[r2SCAN] ordered ZnS0.25Se0.75 (Amm2, orthorhombic), ε_[010] = -1.5%, uniaxial: longest center-to-vertex distance in the S coordination polyhedron = 2.377 Å, mean lateral strain ε_lat = 0.423 %
[r2SCAN] Sr3Zn3SeTeS4 (C2): CBM effective mass = 0.22 m₀
[optB88-vdW] 1T-NbSe2 (P-3m1), -1.2% uniaxial strain along [11-20]: volume per atom = 22.5 Å^3/atom; vs experimental value: unstrained NbSe2 (P-6m2): volume = 22.24 Å³/atom (diffraction)
[r2SCAN+D3(BJ)] C3H6N8 (P-1, triclinic), under biaxial strain of +1% in the (001) plane (remark: doubtful): directionally averaged hole effective mass (harmonic mean) = 2.932 m₀
[HSE06] tetragonal CaTiO3 perovskite, ε_[110] = -1.5%, uniaxial (remark: without LO-TO splitting): highest-frequency Γ mode without LO–TO splitting = 870 cm-1
[r2SCAN] Hf3Ga3Al2 (Pmmm), on the lattice of Ti3Ga3Al2: density of states within about 0.2 eV of the Fermi energy = 0.373 states/eV per atom, modulus of rigidity (Hill average) = 104.3 GPa, polycrystalline Young's modulus (Hill) = 263.1 GPa, νH = 0.261, longitudinal sound speed in the polycrystalline material = 5.503 km s⁻¹, shear sound speed (polycrystalline) = 3.130 km s⁻¹
[PBEsol] ordered YAuSi0.25Ge0.75 (Cm, monoclinic), under biaxial strain of +1.2% in the (010) plane: volume per atom = 20.4 Å^3/atom
[SevenNet-l3i5 (machine-learned potential)] NpZn3 (Pm-3m, cubic) (remark: not the ground state): volume per atom = 19.3 Å^3/atom